Simulation summary

At the PBEsol level, GeSc2Te4 [I-4m2] (remark: doubtful: the gap is so narrow that the bands may be crossed or inverted) shows a calculated VBM–CBM gap of 0.1 eV.
At the LDA level, In3Ga3N4Sb2 [P3m1] shows a calculated VBM–CBM gap of 0.0 eV.
According to PBE, VO2 (vanadium oxide) [I4/m] (P = 15 GPa) has a calculated VBM–CBM gap of 0.0 eV. When VO2 (monoclinic) at ambient pressure is measured, the band gap is 0.7 eV (semiconducting phase below 68 C).
At the PBE+D3(BJ) level, GaIn3SSe3 [P3m1] (+3% biaxial strain in (0001), no Poisson relaxation) shows a calculated VBM–CBM gap of 0.0 eV.
At the HSE06@PBE level, rhombohedral KIO3 [R3m] (started as R3m) shows a calculated VBM–CBM gap of 3.5 eV. When KIO3 (P1) is measured, the optical gap is 4.02 eV (single crystal, 298 K, optical absorption edge).
At the rev-vdW-DF2 level, ordered W0.25Mo0.75S2 [Pmm2] (+1% (010) biaxial strain) shows a calculated VBM–CBM gap of 0.8 eV.
At the PBEsol level, Zr3AlN [Pm-3m] (on the lattice of Ti3AlN) shows a calculated VBM–CBM gap of 0.0 eV.
According to PBE+D3(BJ), Cs2SnPbCl3Br3 [Pm] has a calculated VBM–CBM gap of 1.2 eV.
According to HSE03, ordered Ga0.75Al0.25As [Amm2] (P = 2 GPa) has a calculated VBM–CBM gap of 1.3 eV. When Ga0.75Al0.25As (alloy, F-43m) is measured, the band gap is 1.81 eV (film, 300 K, direct, reflectivity).
At the PBEsol level, RbGaO2 (rubidium gallium oxide) [Fd-3m] shows a calculated VBM–CBM gap of 2.6 eV.
According to r²SCAN, CoSBr [Pmmn] (remark: doubtful: so small a gap may close between the k-points) has a calculated VBM–CBM gap of 0.1 eV.
At the r²SCAN level, Br2CsISn [P4/mmm] (under uniaxial strain of -2% in the [110] direction) shows a calculated VBM–CBM gap of 0.4 eV. When unstrained Br2CsISn (alloy, Pm-3m) is measured, the band gap is 1.65 eV (optical absorption onset).